First-principles data

According to r2SCAN, Ti$_{5}$Ge$_{3}$N in P6$_{3}$/mcm, No. 193 has an electrons per atom (filled shells, N 2p) of 4.1 and a band centre from the Fermi level (filled shells, N 2p) of -4.95 eV. According to r²SCAN+rVV10, Ca$_{2}$P$_{2}$S$_{6}$ in C2/m, No. 12 has a mean electron effective mass of 0.77 electron masses. According to r2SCAN, ErAsTe in Pnma has a volume of 24.7 Å³ per atom. In the lab, it shows a volume of 24.27 Å³/atom (153 K, diffraction). At the HSE06 level, Ni3Cr2Ti(PO4)6 in R3 shows a calculated band gap of 0.07 eV. At the r2SCAN level, Ca2La2Ru in P4/mmm shows a field gradient Vzz (La) of 11.2 ×10²¹ V/m², a field gradient's asymmetry (La) of 0.52, a quadrupole coupling size (La) of 55.8 MHz, a highest NQR line (La) of 11.6 MHz, a field gradient Vzz (Ru) of -10.8 ×10²¹ V/m² and a field gradient's asymmetry (Ru) of 0.00. According to r2SCAN, Y6RuRh5 in Cmmm has a reflectance (450 nm) of 35 %, a reflectance (550 nm) of 42 %, a reflectance (633 nm) of 54 % and a reflectance (650 nm) of 56 %. According to r2SCAN, CaAl$_{2}$GeO$_{6}$ in C2/c, No. 15 has a distance to the next valence band of 0.02 eV. At the r²SCAN+U level, MnAlF$_{5}$ in Cmcm, No. 63 shows a largest spin moment within a sphere of 4.19 μB and a best other order less best altermagnet of -1.2 meV per magnetic atom. In experiments on MnAlF5 (phase not stated), the ordered moment is 4.05 μB (for Mn, 1.2 K). According to r2SCAN, InRuF$_{6}$ in R$\bar{3}$, No. 148 has an effective density of valence states at 300 K of 2.2e+21 per cm³, a distance to the next valence band of its spin of 0.00 eV and a distance to the valence top of the other spin of 0.43 eV. According to r2SCAN, Sr$_{5}$NpN$_{5}$ in C2, No. 5 has a mean electron effective mass of 1.50 electron masses. At the r2SCAN level, YPd$_{2}$Sn$_{2}$ in I4/mmm, No. 139 shows a nearest neighbours (Pd–Sn) of 2.62 Å and a nearest neighbours (Y–Sn) of 3.46 Å. At the r2SCAN level, Ir3B2 in Imma shows a nearest neighbours (Ir–B) of 2.06 Å.